First-principles data

## AgAlS2 (P3m1), uniaxial [11-20] strain of +0.5%
HSE06 results
calculated smallest direct gap: 2.960 eV
energy relative to the unstrained structure: 0.147 meV per atom
σ (uniaxial, tension positive): 0.524 GPa
measured: unstrained AgAlS2 (I-42d): band gap 3.13 eV (single crystal, room-temperature gap)

## Zr3Pt2NiSi3 (Imm2), in the Ti3Pt2NiSi3 lattice
HSE06 results
calculated smallest direct gap: 1.506 eV

## Al5N3PAs (Imm2), +1% (010) biaxial strain, out-of-plane dimension fixed
HSE06 results
calculated smallest direct gap: 0.882 eV

## Ti2SnPtS8 (P3m1), -2.4% biaxial strain in the (0001) plane, other dimensions held
HSE06 results
calculated smallest direct gap: 1.226 eV

## InGa4N5 (Cm)
HSE06 results
calculated smallest direct gap: 2.214 eV
measured: InGa4N5 (alloy, P63mc): band gap 2.66 eV (film, 45 nm, band-edge photoluminescence peak)

## OsC4O4 (Ibam)
HSE06 results
calculated smallest direct gap: 3.266 eV

## CaTaNO2 (I4/mcm)
HSE06 results
calculated smallest direct gap: 2.430 eV
measured: CaTaNO2 (orthorhombic perovskite, Pnma): band gap 2.4 eV (powder, diffuse reflectance)

## Cd5Hg2STe6 (Cm), ε_biax = +2.4% in the (001) plane
B3LYP results
calculated smallest direct gap: 1.071 eV

## bromoform (CHBr3) (P63), at p = 8 GPa
PBE0 results
calculated smallest direct gap: 5.304 eV

## IF5 (Cmc21), +3% (001) biaxial strain, out-of-plane dimension fixed
rev-vdW-DF2 results
calculated smallest direct gap: 4.343 eV

## HfGeSeTe3 (Cmc21), at 6 GPa
revPBE0 results
calculated smallest direct gap: 1.108 eV

## MgC2 (P42/mnm), ε_biax = +1.5% in the (100) plane
r2SCAN results
calculated smallest direct gap: 3.227 eV

## double perovskite Ba2ScNbO6
HSE06 results
calculated smallest direct gap: 4.277 eV

## CaK2I4 (C2/m)
evGW0@r2SCAN results
calculated smallest direct gap: 6.271 eV

## Li4H16As3PC4O12 (P1)
HISS results
calculated smallest direct gap: 7.596 eV

## SnGeO4 (Cmmm), +1.2% biaxial strain in the (100) plane
GW (G0W0@HSE06) results
calculated smallest direct gap: 3.479 eV

## SrTi3O7 (P21/m)
evGW0@r2SCAN results
calculated smallest direct gap: 5.184 eV

## PbZrN2 (R-3m)
LDA results
calculated smallest direct gap: 1.181 eV

## Cu4Cd2HfSnS8 (Amm2), uniaxial [100] strain of +0.8%
HSE06 results
calculated smallest direct gap: 1.680 eV
energy relative to the unstrained structure: 0.242 meV per atom
σ (uniaxial, tension positive): 0.558 GPa

## Sr4Sb2S (I4/mmm)
r2SCAN+SOC results
calculated smallest direct gap: 1.331 eV

## CH4N2Se (P-421m), +3% (001) biaxial strain, out-of-plane dimension fixed
vdW-DF3-opt2 results
calculated smallest direct gap: 3.527 eV

## ZrSnPt2Se8 (P1), +2% biaxial strain in the (001) plane, other dimensions held
r2SCANh results
calculated smallest direct gap: 1.567 eV

## Pb2Sn2HgS5 (Cm), +1.5% (001) biaxial strain, out-of-plane dimension fixed
SCAN+rVV10 results
calculated smallest direct gap: 0.888 eV

## C10H14O4Pt (P-1), ε_biax = -0.5% in the (001) plane
HSE06 results
calculated smallest direct gap: 3.614 eV

## ScInAlN3 (P3m1), uniaxial [0001] strain of +2.4%, laterally clamped
HSE06 results
calculated smallest direct gap: 1.855 eV

## FrKNaSb (P-3m1)
HSE06 results
calculated smallest direct gap: 0.699 eV
Hill shear modulus: 6.31 GPa
isotropic Young's modulus in the Voigt–Reuss–Hill (VRH) scheme: 15.19 GPa
stiffness matrix element C11: 27.16 GPa
stiffness matrix element C12: 7.79 GPa
stiffness matrix element C13: 5.73 GPa

## Pb4Zr3O10 (I4/mmm), in the Ba4Zr3O10 lattice
HSE06 results
calculated smallest direct gap: 3.113 eV

## Sc2S3 (R-3m)
PBEsol results
calculated smallest direct gap: 2.170 eV
measured: Sc2S3 (Fddd): band gap 2.8 eV

## BeSe (P63/mmc)
HSE06 results
calculated smallest direct gap: 3.297 eV
hole effective mass mh* harmonically averaged over directions: 0.373 mₑ
measured: BeSe (zincblende, F-43m): smallest direct gap 5.5 eV (direct gap at zone centre)

## Li2Ge2Te3 (C2/m)
HSE06 results
calculated smallest direct gap: 1.212 eV
median ħω of optical transitions: 2.700 eV

## C2Cl4N3P (Cmcm), ε_biax = -0.75% in the (010) plane
MS1 results
calculated smallest direct gap: 4.160 eV

## Na2LaSbTe3S (Pm)
GW (G0W0@r2SCAN) results
calculated smallest direct gap: 2.220 eV